Calculated properties

Compound; Space group; Case; Theory; Remark; Result; observed
Ce7Ni3; P63mc; -; revPBE+D3; it relaxed far from the starting structure; "isotropic shear modulus 17.1 GPa; isotropic Young's modulus 46.6 GPa; isotropic Poisson's ratio 0.366; elastic constant C11 76.4 GPa; elastic constant C12 47.3 GPa; elastic constant C13 44.9 GPa"; -
La4FeSb2S10; Pbcm, No. 57; -; HSEsol; in its own antiferromagnetic order; net moment 0.00 μB/atom; -
stannite Cu2ZnSnSe4; -; -; rev-vdW-DF2; the same as without the splitting, since it is a metal in rev-vdW-DF2; highest phonon at Γ with LO-TO splitting 217 cm⁻¹; -
C15 LaPt2; Fd-3m, No. 227; -; BLYP; -; volume 21.6 Å³/atom; volume = 19.58 Å³/atom (diffraction)
B2 ZrIr; -; -; vdW-DF2; -; volume 19.4 Å³/atom; volume = 18.26 Å³/atom (diffraction)
monoclinic GeP; -; using the r2SCAN-rVV10 relaxed structure; DD-r2SCANH with spin-orbit coupling; -; calculated band gap 1.11 eV; band gap = 0.9 eV
Ni2TaAl; Fm-3m, No. 225; -; HSE06+D3; -; lattice constant a 5.854 Å; a = 5.949 Å (Cu2MnAl type)
CaGa2O4; Pna21, No. 33; -; r2SCANh; -; "lattice constant a 10.307 Å; lattice constant b 7.717 Å; lattice constant c 9.118 Å"; a = 10.189, b = 7.725, c = 9.032 Å (diffraction, on the paper's own axes)
orthorhombic Bi2S3; -; -; revPBE; "it relaxed far from the starting structure; without LO-TO splitting"; top optical phonon 295 cm-1; -
beta-PbF2; -; -; RPBE; -; electronic permittivity 3.20; electronic permittivity = 2.9 (fluorite, approximate value)
TbFeO3; Pnma; -; PBEsol+U; of the electrons alone, at long wavelengths, on the crystal relaxed again in that, with a U of 3.5 eV on Fe; "refractive index 2.54; birefringence 0.0748"; -
akimotoite (MgSiO3); R-3; -; revPBE+D3; -; "elastic constant C33 357 GPa; elastic constant C44 106 GPa; elastic constant C66 146 GPa"; C33 = 368 GPa (single crystal, Brillouin spectroscopy at room conditions), C44 = 106 GPa (ilmenite, single crystal), C66 = 152 GPa (ilmenite, single crystal)
chalcopyrite LiInTe2; I-42d; -; DFT (PBEsol); -; volume 32.8 Å³/atom; -
VMoO5; P4/n, No. 85; -; BLYP; in its own antiferromagnetic order; net moment 0.00 μB/atom; -
hexagonal La2O3; -; -; PBEsol, Reuss's bound at 300 K, on the crystal relaxed again in that; -; bulk modulus 112 GPa; bulk modulus = 102 GPa (powder, high-pressure X-ray diffraction)
weissbergite (TlSbS2); -; using the r2SCAN-rVV10 relaxed structure; G0W0 from r2SCAN; -; calculated least direct gap 2.17 eV; smallest direct gap = 1.69 eV (300 K, reflectivity)
rocksalt AgBr; -; -; r2SCAN0; -; calculated band gap 3.11 eV; band gap = 2.81 eV
MnNi; P4/mmm, No. 123; -; r2SCAN0; -; "spin moment of Mn 4.03 μB; spin moment of Ni 1.17 μB"; MnNi (CuAu (L1_0) type, P4/mmm): ordered moment = 4 μB (for Mn, 77 K, neutron diffraction)
β-Na2S2; -; -; vdW-DF2; -; "lattice constant a 4.509 Å; lattice constant c 10.451 Å"; a = 4.494, c = 10.228 Å (β, Li2O2 type, X-ray diffraction)
LaIr3; R-3m, No. 166; -; DFT (r2SCAN); -; cohesive energy 6.89 eV per atom; -
AgBiP2S6; P-1; -; r2SCAN+D3; -; energy of formation -0.35 eV/atom; -
pyrochlore La2Hf2O7; Fd-3m; -; r2SCANh; -; calculated least direct gap 5.81 eV; -
Li2GeO3; Cmc21, No. 36; -; r2SCAN, harmonic; without LO-TO splitting; top optical phonon 810 cm-1; -
iseite (Mn2Mo3O8); -; DFT+U geometry obtained with the r2SCAN functional; CAM-B3LYP; -; calculated band gap 5.74 eV; -